DFT results

| formula | symmetry | case | functional | remark | result | observed |
|---|---|---|---|---|---|---|
| Ag2SnSSe2 | Cm | Hg_Ag center, 1 in 12 | r²SCAN | doubtful | substitution energy 0.50 eV | - |
| Mg2Cd3Se3Te2 | R3m | - | GGA-PBEsol | - | energy of formation -0.70 eV per atom | - |
| intermetallic Rh2Ni5Al7 | P2/m | neutral Ni_Al center (site 4 of 4), 28-atom cell, from the pure elements | r2SCAN+rVV10 | doubtful: it includes the strain energy of another functional's geometry | defect formation energy 1.73 eV | - |
| strontium rhodium arsenide SrRh2As2 | P2_1/c | - | r²SCAN | - | lattice constant a 4.226 Å; lattice constant b 11.40 Å; lattice constant c 8.433 Å | a = 4.212, b = 11.056, c = 8.43 Å (monoclinic alpha phase, single crystal, 300 K, single-crystal XRD, on the paper's own axes) |